DFT-PBE run on Al-Ni compound Al₂Ni in C2/c finished: formation energy from the elements = -0.36 eV atom⁻¹
HSEsol run on AlGaAsSb in P3m1 finished: calculated smallest direct gap = 0.781 eV
DFT-PBE run on SnMg₂GeN₄ in Pc finished: volume per atom = 13.2 Å3/atom
PBEsol+D3(BJ) run on rhombohedral lanthanum oxyfluoride, (0001)-oriented surface, 6.7 Å thick film finished: EA = 0.91 eV
WC run on yttrium orthoaluminate in R3̄c finished: volume per atom = 10.1 Å3/atom [expt.: YAlO3 (P63/mmc): volume 12.34 Å³/atom (diffraction)]
DFT-PBEsol run on Sn₅Ge₃Si₂ in Cm, Al_Sn center (next to 4 Sn), 1 of 15 replaced finished: N(E) within ~0.4 eV of EF = 0.134 states/eV per atom
HSE06@PBE run on rock-salt rubidium hydride, (110)-oriented surface, 8.4 Å thick film finished: EA = 0.80 eV
HSE06@PBE run on rubidium indium sulfide (Rb₃InS₃) in C2/m finished: calculated width of the largest electronic gap close to EF = 3.416 eV, calculated energy gap between occupied and unoccupied states = 3.416 eV